Simulation summary

We ran SCAN+rVV10 on CdHg₂Mn₂O₅ (R3m, #160) and found that its electronic DOS in a window of about ±0.2 eV centered on the Fermi energy is 0.172 states/eV per atom, its spin polarization ratio near the Fermi energy is 56.86 % and its maximum local spin moment is 4.331 μB.
We ran DFT (PBEsol) on Rh₇Pt (Fm-3m, #225) and found that its minimum optical phonon frequency ω_min at the Γ point (imaginary modes negative) is 125.0 cm^-1, its EPC constant λ is 0.380 and its conduction-electron mean free path at 300 K is 6.915 nm.
We ran mBEEF on InTaO₄ (C2/m, #12) and found that its theoretical minimum direct energy gap is 4.600 eV.
When SnGeHfO6 (P312) is calculated with MACE-MPA-0+D3(BJ) (machine-learned potential), the incompressibility is 185 GPa.
We ran r2SCAN meta-GGA on Pb₄Sn₂S₂Te₃Se (C2, #5) and found that its maximum phonon frequency at Γ (simulation cell) is 174.1 cm^-1.
When CsMgBeCl₅ (P1, #1) is calculated with DFT (PBEsol), the volume is 28.5 Å³/atom.
When NaSnH (P2₁/m, #11) is calculated with TASK, the hole conductivity effective mass (directional harmonic mean) is 0.242 m_0.
We ran TASK on N (C2/c) (at 8 GPa) and found that its theoretical bandgap energy is 7.39 eV. When N2 (Pa-3) is measured, the optical gap is 8.5 eV (film, 6 K, VUV absorption).
We ran r2SCAN meta-GGA on ScBiO₃ (Cc, #9) (+1.5% biaxial strain in the (100) plane) and found that its total (electronic + ionic) dielectric constant is 34.3.
When SrRu₂GeAs (I4mm, #107) is calculated with HISS (remark: without LO-TO splitting), the ω_max(Γ) is 296 cm^-1.
When ZnAl2ZrN4 (Pm) is calculated with r2SCANh, the volume is 11.9 Å³/atom.
We ran RS-DDH on BAl₃P₂As₂ (Pmm2, #25) and found that its theoretical bandgap energy is 1.48 eV.
We ran r2SCAN meta-GGA on Y₃Cd₂Ag (P4/mmm, #123) and found that its ρ(300 K) is 36.2 micro-ohm cm.
We ran DFT (PBEsol) on Al5P2AsBi2 (C2) and found that its hole conductivity effective mass (directional harmonic mean) is 0.220 m_0, its modulus of rigidity (Hill average) is 33.80 GPa, its isotropic Young's modulus in the Voigt–Reuss–Hill (VRH) scheme is 86.13 GPa, its Poisson's ratio (Voigt–Reuss–Hill average) is 0.274 and its longitudinal sound speed in the polycrystalline material is 4.855 km s⁻¹.
When CaSbO2Cl (P21/m) (+2% biaxial strain in the (001) plane) is calculated with HSE06 hybrid DFT, the theoretical bandgap energy is 4.40 eV.
When ScZrIn (I4mm, #107) is calculated with HSE12, the minimum optical phonon frequency ω_min at the Γ point (imaginary modes negative) is 130.1 cm^-1.
When TiPt₆Pd (P4/mmm, #123) (at 15 GPa) is calculated with HISS, the volume is 14.1 Å³/atom.
We ran vdW-DF on Ag₂CoSnS₄ (I-42m, #121) (+0.8% biaxial strain in the (100) plane) (remark: doubtful: the gap is so narrow that the bands may be crossed or inverted) and found that its theoretical bandgap energy is 0.02 eV.
When CuGa2Te4 (P-42m) is calculated with DFT (PBEsol), the formation energy is -0.19 eV/atom.
We ran HSE06 hybrid DFT on Ba₂Hg (I4/mmm, #139) and found that its formation energy is -0.41 eV/atom.
When Ge₄Sn (C2/m, #12) is calculated with r2SCAN meta-GGA, the density is 5.407 g/cc, the mean nearest-neighbour (NN) spacing is 2.490 Å, the unit cell dimension a is 21.51 Å, the b lattice parameter is 4.138 Å, the unit-cell parameter c is 5.869 Å and the conventional unit-cell parameter β is 105.7 degrees.
When hcp In is calculated with r2SCAN meta-GGA, the electronic DOS in a window of about ±0.2 eV centered on the Fermi energy is 0.463 states/eV per atom and the average electron speed at the Fermi level is 14.01 10⁵ m/s.
When BeAg₂TiS₄ (I-42m, #121) (-3% uniaxial strain along [100]) is calculated with HSE06 hybrid DFT (remark: without LO-TO splitting), the ω_max(Γ) is 494 cm^-1.
When MgCdZn₂S₄ (I-42m, #121) is calculated with DFT (PBEsol) (remark: without LO-TO splitting), the ω_max(Γ) is 369 cm^-1.